Calculated properties

compound & space group & case & functional & remark & result & expt. \\
\hline
RuNiSi2 & P21 & - & PBEsol & - & shortest interatomic contact 2.353 Å & - \\
tetragonal YBa$_{2}$Cu$_{3}$O$_{6}$ & - & - & PBE & - & density of electronic states g(E) within roughly 0.4 eV on either side of the Fermi level 0.247 states/eV per atom & - \\
Bi2Sb2SeTe5 & C2/m & sheet, 3 layers & PBEsol+D3 & - & electron affinity (EA) 4.68 eV & - \\
zinc germanium dinitride & #160 & - & WC & - & computed occupied-unoccupied gap 0.000 eV & - \\
LiScS2 & P-6m2 & (11-20) surface, 4.3 Å film & PBEsol & - & surface energy 0.42 J/m² & - \\
BiBa3N & P63/mmc & Al substituting for Bi, 16.7% Al & PBEsol & - & total magnetic moment per cell 1.999 μB; maximum local spin moment 0.164 μB & - \\
fcc technetium (001) surface & - & 21.3 Å film & PBE & - & work function 4.50 eV & Tc (P63/mmc): work function 4.58 eV (polycrystal) \\
TiPtSe$_{3}$Te & #6 & two-dimensional (2D) nanosheet, 1 layer & r²SCAN+D3(BJ) & doubtful & ionization potential 4.94 eV & - \\
Sn$_{3}$Si$_{5}$ & #156 & magnesium atom occupying a silicon lattice site (Mg$_{\mathrm{Si}}$) (site 3 of 5), 1 in 20 & PBE & - & density of electronic states g(E) within roughly 0.4 eV on either side of the Fermi level 0.146 states/eV per atom & - \\
In$_{2}$PAs (11-20) surface & #156 & 6.3 Å film & HSE06@PBE & - & computed energy band gap 1.68 eV & - \\
HfSnS4 & P-3m1 & neutral S-on-Sn antisite, 24-atom cell, from the pure elements & revTPSS & doubtful: it includes the strain energy of another functional's geometry & defect formation energy 3.40 eV & - \\
cinnabar HgTe & P3121 & - & PET-OMAD-S (machine-learned potential) & - & volume per atom 29.9 Å³/atom & HgTe (F-43m): volume 34.01 Å³/atom (diffraction) \\
Sn2GeS2Se4 & Cm & sheet, 2 layers & PBE+D3(BJ) & doubtful: the gap is so narrow that the bands may be inverted & harmonic mean of the directional hole effective masses 0.348 m_e & - \\
Fe3Ge & Pm-3m & (111) surface, 10.5 Å film & LDA & - & density of electronic states g(E) within roughly 0.2 eV on either side of the Fermi level 0.723 states/eV per atom; DOS spin polarization near E$_{F}$ -40.04 %; maximum local spin moment 2.485 μB & - \\
rock-salt CsCl & Fm-3m & (001) surface, 13.8 Å film & PBE+D3(BJ) & doubtful: it includes the strain energy of another functional's geometry & surface energy 0.18 J/m² & - \\
aluminum monophosphide & - & (110)-oriented slab, about 10 Å thick, with As for the outermost P & PBE & - & electron affinity (EA) 4.69 eV & - \\
silicon(IV) oxide (100) surface & #141 & 5.3 Å film & HSE06@PBE & - & computed E$_{g}$^dir 6.249 eV & bulk SiO2 (P42/mnm): optical gap 8.75 eV (single crystal, 290 K, optical absorption threshold) \\
GeSiS$_{3}$O & #1 & - & MACE-MPA-0 (machine-learned potential) & - & volume per atom 22.4 Å³/atom & - \\
Cs$_{2}$PbCdBr$_{3}$Cl$_{3}$ & #65 & - & PBE & - & volume per atom 36.6 Å³/atom & - \\
cubic strontium titanium oxide & - & neutral oxygen vacancy (V$_{\mathrm{O}}$), 40-atom cell, from the pure elements & r2SCAN & - & defect formation energy 6.05 eV & - \\
δ-MoN & P63mc & S substituting for N (site 2 of 2), 1 in 16 & PBE & - & a-axis lattice constant 5.794 Å; lattice constant c 5.731 Å; average nearest-neighbor distance at the 6-coordinate dopant site 2.373 Å; relative change in mean atomic volume 2.774 % & - \\
Na$_{5}$ReO$_{6}$ & #12 & neutral sodium vacancy (V$_{\mathrm{Na}}$) (site 1 of 3), 36-atom cell, from the pure elements & SevenNet-0 (machine-learned potential) & - & defect formation energy 2.61 eV & - \\
Hg$_{3}$Zn$_{2}$SeTe$_{4}$ & #8 & neutral zinc vacancy (V$_{\mathrm{Zn}}$) (next to 3 Se and 1 Te), 30-atom cell & PBE+D3(BJ) & - & computed occupied-unoccupied gap 0.000 eV & - \\
gallium monosulfide & - & arsenic atom occupying a sulfur lattice site (As$_{\mathrm{S}}$) in a sheet, under +1.2% of biaxial strain in its plane, 25% As & HSE03 & - & computed largest gap near E$_{F}$ 1.793 eV; computed occupied-unoccupied gap 0.000 eV & - \\